Computed values

ωB97M-V//ωB97X-D3(BJ) predicts that the gas-phase dissociative electron attachment e⁻ + ReOCl2 → ReCl2 + O⁻ (remark: not checked against measurements) has a thermochemical threshold energy at 0 K of 4.98 eV.
B2GP-PLYP-D3(BJ)//ωB97X-D3(BJ) predicts that the gas-phase dissociative electron attachment e⁻ + AlMeI2 → AlMeI + I⁻ (remark: not checked against measurements) has a thermochemical threshold energy at 0 K of 0.62 eV.
harmonic transition-state theory on optB88-vdW//rev-vdW-DF2 predicts that N(CH3)3(a) → CH3N(CH2)CH3(a) + H(a) on the Cu(111) facet (remark: the same calculation in rev-vdW-DF2 missed its lab check on barriers) has a log10 of the forward rate constant in s⁻¹ (200 °C) of 2.5, a log10 of the forward rate constant in s⁻¹ (300 °C) of 4.4, a log10 of the forward rate constant in s⁻¹ (400 °C) of 5.8, a log10 of the backward rate constant in s⁻¹ (300 °C, per site at unit coverages) of 9.6 and a log10 of the reaction probability per collision from the gas (300 °C) of -4.7.
r2SCAN + transition-state theory with a kT/h prefactor gives a Si dangling bond (backed by three Si, a centre of the Pb family) near the interface of interface between SiO2 and Si(001) in model 2 (1.2 Å into the Si from interface 2, total charge 0, reaction: Si-H + HF → Si-F + H2) (remark: one path at one site in one model; the products have a lower arrangement; not checked against measurements) a log10 of the zero-point-corrected reverse rate per second (at 125 °C) of -10.7 and a log10 of the zero-point-corrected reverse rate per second (at 400 °C) of -0.8.
r2SCAN predicts that Zr2Al intermetallic (I4/mcm) has a lattice constant a of 6.831 Å and a lattice constant c of 5.409 Å. In the lab, it shows a = 6.854, c = 5.501 Å (powder, X-ray diffraction).
PBEsol on r2SCAN geometries gives yttrium diffusion by exchange with a vacancy in NiSi (nickel monosilicide) (Pnma) (on Ni's site, paired with a vacancy of Ni, axes b < a < c) (remark: not checked against measurements; the host rearranges differently round the pair and the lone vacancy) a solute-vacancy binding energy (positive if they attract) of 1.81 eV.
r2SCAN+rVV10 predicts that the reaction SiHCl3(g) → SiHCl2* + Cl* (dissociative adsorption) at the two atoms of one dimer (bare Si and bare Si) on Si(001)-2×1 with H background coverage around the reaction site and one Ga atom just beneath that site (2.36 nm² cell) has a zero-point correction to the activation barrier (from the adsorbed state) of -0.03 eV, a zero-point correction to the transition-state energy (relative to the separated reactants) of -0.02 eV, a zero-point correction to the adsorption energy before reaction of 0.01 eV and a zero-point correction to the reaction energy (from the separated reactants to the product) of 0.01 eV.
harmonic transition-state theory on r2SCAN+rVV10//rev-vdW-DF2 predicts that the reaction SiH2(CH3)2* → SiH2CH3* + CH3* on Ru(0001) (remark: the same calculation in rev-vdW-DF2 missed its lab check on barriers; a bond is so stretched that an adsorbate may be little more than its pieces; it probably has a faster way to split; only an estimate, as no saddle converged; a reactant or product has no intact minimum) has a log10 of the backward rate constant in s⁻¹ (300 °C, per site at unit coverages) of 3.9.